When the (10-10) facet of Ho3Pt2 (R-3, no. 148) is calculated with DFT-r2SCAN, the work function is 3.37 eV. When AgBiO2 (R-3m) is calculated with r²SCAN+rVV10, the K0 is 102 GPa. When the (100) facet of IrB2H (P2/c, no. 13) is calculated with DFT-r2SCAN, the surface formation energy is 0.02 J m-2. When AgCr2F7 (P-1, no. 2) is calculated with DFT-r2SCAN, the modulus of rigidity (G) is 28 GPa and the Young modulus is 75 GPa. When CsRb2VSe3S (Pnma, no. 62) is calculated with r²SCAN+rVV10, the K0 is 20 GPa. When Ba5Mo3S11 (Aem2, no. 39) is calculated with r²SCAN+rVV10, the mass per unit volume is 4.47 g/cc, the E_hull (compound itself excluded from the hull) is 51 meV/atom and the E_coh is 5.02 eV per atom. We ran DFT-r2SCAN on NaHf4GaPb2N2 (P63/mmc) and found that its formation energy is -0.91 eV per atom. When barium bismuthate (P-1, no. 2) is calculated with DFT-PBEsol, the volume per atom is 17.4 Å3/atom. Experimentally, BaBiO3 (C2/m) has a volume of 16.35 Å³/atom (diffraction). We ran DFT-r2SCAN on the (170) facet of VCoB3 (Cmcm, no. 63) (non-spin-polarized) and found that its surface formation energy is 2.88 J m-2. When the (310) surface of Dy2Ir3Ga9 (Cmcm) is calculated with RPBE, the work function is 3.50 eV. When MnFe2NiAl4 (R-3m) is calculated with DFT-r2SCAN, the volume per atom is 12.5 Å3/atom. We ran DFT-r2SCAN on La2ThScNi3Cu (Pmm2, no. 25) and found that its formation energy is -0.30 eV per atom. We ran DFT-r2SCAN on U4Ru7Ge6 (Im-3m, no. 229) and found that its largest atomic magnetic moment is 1.87 μB, its saturation magnetisation μ_0M_s is 0.27 T, its magnitude of the spin polarization at the Fermi level is 60 % and its lowest energy among non-FM spin configurations, referenced to FM is 25 meV per magnetic atom. When BaYSnP3 (Cmcm) is calculated with DFT-r2SCAN, the magnetic moment per atom is 0.00 μB/atom. When Ga8Ti8O27S (P1, no. 1) is calculated with DFT-HSE06, the calculated SOC-corrected band gap is 4.13 eV, the mass per unit volume is 4.04 g/cc and the E_hull (compound itself excluded from the hull) is 102 meV/atom. When the (010) surface of NaAgF4 (Cmc21) is calculated with HSE06, as a correction to r²SCAN+rVV10 (remark: the crystal distorts in a learned potential), the ionization potential from the HSE06 hybrid functional is 10.32 eV and the E_vac − E_CBM (HSE06, most stable face) is 6.39 eV. When BiFeO4 (P2/c, no. 13) is calculated with r²SCAN+U, the magnetic moment per atom is 0.00 μB/atom. We ran DD-r²SCANH with spin-orbit coupling on Os2GaAl3 (C2, no. 5) and found that its excess of the smallest direct bandgap over the fundamental bandgap at the DD-r2SCANH level is 0.41 eV. We ran r²SCAN, against HSE06's band edges on Ag incorporated on the Ba sublattice (Ag_Ba) in barium digermanate (Cmce, no. 64) and found that its deepest defect level measured from the nearest band edge is 1.52 eV and its Ag acceptor ionization energy is 1.52 eV. When Fe7Si3O10(OH)8 (P1) is calculated with r²SCAN+U+rVV10, the formation energy is -1.80 eV per atom. When CaZr2N3 (P-3m1, no. 164) is calculated with DFT-r2SCAN, the volume per atom is 12.8 Å3/atom. We ran DFT-r2SCAN on Ni6Zn5Sb2 (R-3m, no. 166) and found that its magnetic moment per atom is 0.00 μB/atom. When the (101) surface of PtCuZn2 (I4/mmm) is calculated with r²SCAN+rVV10, the work function is 4.45 eV. We ran the study of a defect (r²SCAN+rVV10, against HSE06's band edges) on Pd on Ag's site in AgCdBeAlS4 (Pc) and found that its mid-gap defect formation energy in the most favourable chemical-potential limit is 1.23 eV.